DFT results

[DFT (r2SCAN)] Ca₁₆SmCu₃₁O₆₄ [P1̄, No. 2]: crystallographic density Dx = 5.07 g/cm3, E_hull (compound itself excluded from the hull) = 20 meV/atom
[DFT (r2SCAN)] CsBa₃Ge₄ [Pmmn, No. 59]: magnetic moment per atom = 0.00 μB/atom
[r2SCAN, against HSE06's band edges] La2MgTe3Se [Pnma], Ca on La's site: depth of the donor charge transition level from the CBM = 2.16 eV, acceptor level above the VBM = 0.39 eV, deepest defect level measured from the nearest band edge = 0.39 eV, acceptor-related photoluminescence band maximum ħω_max = 1.67 eV, classical capture barrier height in the configuration coordinate diagram = 1.31 eV
[DFT (r2SCAN)] MnCo2Si2 [P-3m1], (02-21) surface: work function Φ = 4.39 eV
[DFT (r2SCAN)] AlB2-type MnB₂: ΔEf = -0.34 eV atom⁻¹ [lab value: formation enthalpy = -63.4 kJ/mol, or -0.219 eV per atom (at 298 K, by high-temperature solution calorimetry)]
[hybrid DFT (HSE06)] MgGeV2O8 [P-4]: volume = 20.8 Å³ per atom
[DFT (r2SCAN)] Ca₇Zn₁₆SiSb₁₆(101̄) slab [C2/m, No. 12]: surface energy = 0.35 J m-2
[r2SCAN+rVV10] H3P7O9 [P1]: self-trapping energy EST of a hole = 0.55 eV, STH level depth = 1.35 eV
[hybrid DFT (HSE06)] AsSe2 [C2]: calculated smallest valence-to-conduction band separation at the same k-point = 1.30 eV
[hybrid DFT (HSE06)] Hg3ZnSe4 [I-42m]: ΔEf = -0.45 eV atom⁻¹
[r2SCAN+rVV10] Mg₄(CN₂)₃Cl₂ [P3̄m1, No. 164]: G-modulus = 19 GPa, elastic modulus = 50 GPa
[DFT (r2SCAN)] Y₃Cu₅ [Pnma, No. 62]: G-modulus = 20 GPa, elastic modulus = 55 GPa
[r2SCAN+U] Y2Mo2O7 [I41/a], interstitial H: binding energy of an extra hydrogen atom to the host lattice = -0.67 eV, effective volume of one added hydrogen atom = 5.9 Å3, change in total magnetic moment of the cell on adding one H atom = 1 μB
[DFT (r2SCAN)] Pb3Ir3O11 [Pn-3], (111) surface: surface energy = 0.87 J m-2
[DFT (r2SCAN)] Zr₃In₂N₂ [R3̄m, No. 166], no spin: volume = 16.9 Å³ per atom
[DFT (r2SCAN)] ZnIn₅Al₃SnN₁₀ [P1, No. 1]: ΔEf = -0.53 eV atom⁻¹
[DFT (r2SCAN)] LiMnPt₂ [I4/mmm, No. 139]: G-modulus = 65 GPa, elastic modulus = 169 GPa
[hybrid DFT (HSE06)] K₂LiGdH₆ [Fm3̄m, No. 225]: calculated smallest valence-to-conduction band separation at the same k-point = 3.76 eV, bandgap calculated with spin–orbit coupling (SOC) = 3.11 eV
[DFT (r2SCAN)] Al₂Se₃ [Imm2, No. 44]: volume = 25.4 Å³ per atom [lab value: Al2Se3 (Cc): volume = 24.63 Å³/atom (diffraction)]
[r2SCAN+rVV10] CaY₂Se₄ [I4̄2d, No. 122]: ΔEf = -2.20 eV atom⁻¹
[DFT (r2SCAN)] Sm4Be2Al2O11 [C2] (remark: 4f moments left out): magnetic moment per atom = 0.00 μB/atom
[GW (G₀W₀@r2SCAN)] Ba2RhNbO6 [Fm-3m], start: r²SCAN: calculated VBM–CBM gap = 2.64 eV
[DFT (r2SCAN)] Li8Sr3Ca3Si4N12 [P2]: magnetic moment per atom = 0.00 μB/atom
[DFT (r2SCAN)] Mn13Si3 [P4mm] (remark: the magnetic order is undecided): largest atom-resolved magnetic moment = 3.63 μB, magnetisation μ0M = 0.00 T, absolute spin polarisation at the Fermi level = 0.00 %